Simulation summary

formula & symmetry & system & experimental value & theory & remark & result \\
\hline
ScAgS$_2$ & R$\bar{3}$m & - & - & TASK & - & conduction-band effective mass 0.46 m0 \\
MgSn$_3$S$_2$Se$_2$ & R$\bar{3}$m & - & - & PET-OMAD-S (machine-learned potential) & - & minimum optical phonon frequency ω$_{min}$ at the Γ point (imaginary modes negative) 44.55 1/cm \\
Ni$_2$InSn & P6$_3$/mmc & - & - & r2SCAN & - & DOS within ~0.2 eV of E$_F$ 0.337 states/eV per atom \\
KBaAs & F-43m & - & - & HSE06 & - & volume per atom 40 Å³/atom \\
BaSrMgMoO$_6$ & F$\bar{4}$3m & - & - & PBEsol & - & θ$_D$ from the mean sound velocity 536.8 K \\
IrAgCuAl & F$\bar{4}$3m & - & - & RPA@r2SCAN & - & ΔE$_f$ -0.2 eV/atom \\
InS & R3m & -2.4% biaxial strain in the (0001) plane & - & BEEF-vdW & - & E$_{strain}$ 9.262 meV/atom; mean in-plane normal stress in the tension-positive convention -2.159 GPa \\
S & Cmme & - & S (orthorhombic S8, Fddd): highest zone-centre phonon 470 cm⁻¹ (powder, Raman) & HSE06+D3 & without LO-TO splitting & highest-frequency Γ mode without LO–TO splitting 774 1/cm \\
CoNiAl$_2$ & P4/mmm & - & - & HSE06 & - & ΔE$_f$ -0.7 eV/atom \\
BaCdF$_4$ & Cmc2$_1$ & - & - & r2SCAN & - & unit-cell edge length a 4.390 Å; unit cell dimension b 15.93 Å; lattice parameter c 5.875 Å; calculated density 5.267 g cm⁻³; average nearest-neighbour interatomic distance 2.268 Å; mean bond length at the Ba site for 9-fold coordination 2.772 Å \\
Hg$_2$Zn$_3$S$_2$Te$_3$ & Imm2 & -1% uniaxial strain along [100] & - & HSE12+SOC & - & calculated E$_g$ (direct) 0.779 eV; E$_{strain}$ 0.537 meV/atom; uniaxial stress (tension positive) -0.634 GPa \\
Heusler TiPd$_2$In & - & - & - & PBEsol & - & elastic modulus C$_{44}$ 70.37 GPa; direction-averaged ω$_p$ 3.620 eV; product of resistivity and electron mean free path, averaged over directions 12.05 10⁻¹⁶ Ω m²; ν$_{VRH}$ 0.411 \\